Simulation summary

PBE0@PBE run on antifluorite lithium oxide, under an applied pressure of 2.5 GPa finished: theoretical electronic band gap = 7.41 eV [experimental value: Li2O (Fm-3m) at ambient pressure: band gap 8.0 eV]
DFT-PBEsol run on monoclinic NaCuO2 (sodium cuprate(III)) in C2/m, #12 (remark: doubtful) finished: theoretical electronic band gap = 0.55 eV
HSE06@PBE run on rock-salt calcium telluride, biaxial ε_∥ = -1%, (001) plane finished: theoretical electronic band gap = 2.26 eV [experimental value: unstrained CaTe (Fm-3m): optical gap 4.1 eV]
PBE0@PBE run on MgZnSSe in P3m1 finished: theoretical electronic band gap = 3.48 eV
DFT-HSE06 run on NaCl-type calcium selenide, under an applied pressure of 1.5 GPa finished: theoretical electronic band gap = 2.94 eV [experimental value: CaSe (Fm-3m) at ambient pressure: band gap 3.85 eV]
WC run on tetragonal CdPb in P4/mmm, #123 finished: theoretical electronic band gap = 0.00 eV
DFT-PBE run on cubic Cu3TaSe4 (copper tantalum selenide) in P-43m, #215, lattice fixed to that of Cu3VSe4 finished: theoretical electronic band gap = 1.53 eV [experimental value: unstrained Cu3TaSe4 (P-43m): band gap 2.35 eV]
HSE06@PBE run on Na5Li3Te4 in P-43m finished: theoretical electronic band gap = 3.14 eV
DFT-PBE run on trigonal TaMo2 in P-3m1, #164, lattice fixed to that of WMo2 finished: theoretical electronic band gap = 0.00 eV
DFT-HSE06 run on Al3GaAs4 in P-43m finished: theoretical electronic band gap = 1.92 eV [experimental value: Ga0.25Al0.75As (alloy, F-43m): band gap 2.0 eV (300 K, indirect, Schottky barrier photoresponse)]
HSE06@PBE run on β-cristobalite silica in I-42d, #122, under an applied pressure of 2 GPa finished: theoretical electronic band gap = 8.04 eV [experimental value: SiO2 (amorphous, fused silica) at ambient pressure: band gap 9.0 eV (298 K)]
GW (G0W0 from PBE) run on wurtzite boron phosphide in P6_3mc, #186, biaxial ε_∥ = +2.4%, (11-20) plane finished: theoretical electronic band gap = 1.67 eV [experimental value: unstrained BP (F-43m): band gap 2.1 eV (indirect)]
HSE06@PBE run on monoclinic ordered CdTe0.5S0.5 in Cm, #8 finished: theoretical electronic band gap = 1.27 eV
DFT-PBE run on cubic ZnIn2 in Fm-3m, #225 finished: theoretical electronic band gap = 0.00 eV
SCAN run on cubic Li2AuIn in F-43m, #216 finished: theoretical electronic band gap = 0.00 eV
WC run on rock-salt yttrium nitride (remark: doubtful: the gap is so narrow that the bands may be crossed or inverted) finished: theoretical electronic band gap = 0.09 eV [experimental value: band gap 1.5 eV]
PBEsol+D3 run on wurtzite zinc oxide in P6_3mc, #186, -2% uniaxial deformation along [0001] finished: theoretical electronic band gap = 1.00 eV [experimental value: unstrained ZnO (wurtzite, P63mc): band gap 3.2 eV]
DFT-HSE06 run on cadmoselite (cadmium selenide) finished: theoretical electronic band gap = 1.31 eV [experimental value: band gap 1.7 eV (bulk)]
DFT-PBEsol run on cubic strontium chloride, under an applied pressure of 3 GPa finished: theoretical electronic band gap = 5.28 eV [experimental value: SrCl2 (Fm-3m) at ambient pressure: band gap 7.5 eV (Cl K and L2)]
GW (G0W0 from PBEsol) run on cubic cadmium sulfide in F-43m, #216 finished: theoretical electronic band gap = 1.87 eV [experimental value: band gap 2.4 eV (sphalerite)]
DFT-PBEsol run on rhombohedral potassium niobate in R3m, #160 finished: theoretical electronic band gap = 2.13 eV
GW (G0W0 from PBE) run on trigonal ordered Sc0.25Al0.75N in P3m1, #156 finished: theoretical electronic band gap = 4.49 eV
HSE06@PBE run on antifluorite sodium telluride, under an applied pressure of 4.5 GPa finished: theoretical electronic band gap = 3.36 eV
DFT-PBE run on rock-salt SrO in Fm-3m, at 3 GPa finished: theoretical electronic band gap = 3.29 eV [experimental value: SrO (Fm-3m) at ambient pressure: band gap 5.8 eV]